Computed values

* Ge2TeSe, freestanding sheet, uniaxial Δa/a0 = +1%, with a the shortest lattice vector: RPBE calculated band gap 0.9 eV
* BiTeBr (bismuth tellurobromide) (P63mc), using the BiTeCl cell parameters: rVV10 calculated band gap 0.8 eV; vs measured: unstrained BiTeBr (CdI2 type, P3m1): band gap 0.6 eV (approximate value)
* Nb2WMoS8 (P3m1), +3% biaxial strain in the (0001) plane, other dimensions held: r2SCAN+D3(BJ) calculated band gap 0.0 eV
* Ba3Ti2SnO9 (Amm2): PBE0 calculated band gap 4.6 eV
* wurtzite cadmium telluride (P63mc): HSE06@PBE calculated band gap 1.5 eV; vs measured: CdTe (P63mc): band gap 1.47 eV (film, UV-Vis absorption)
* TaNb2C3 (P2/m), on the lattice of TaNb2N3: r2SCAN calculated band gap 0.0 eV
* ZrPtP2Cl2 (Pm), +1% axial strain in the [100] direction: LAK calculated band gap 0.2 eV
* Ni3Cu3Sn2 (Amm2), -0.75% (001) biaxial strain: optB88-vdW calculated band gap 0.0 eV
* δ2-molybdenum mononitride, +0.75% axial strain in the [1-100] direction: PW91 calculated band gap 0.0 eV; vs measured: unstrained MoN (P63mc): band gap 0 eV (a metal, no gap)
* Ge3Si3N8 (P-6), +3% [0001] uniaxial strain, lateral dimensions fixed: PBEsol calculated band gap 2.8 eV
* NiSe (nickel selenide), freestanding sheet: PBEsol calculated band gap 0.0 eV
* WSTe (R3m): PBE0@PBE calculated band gap 1.5 eV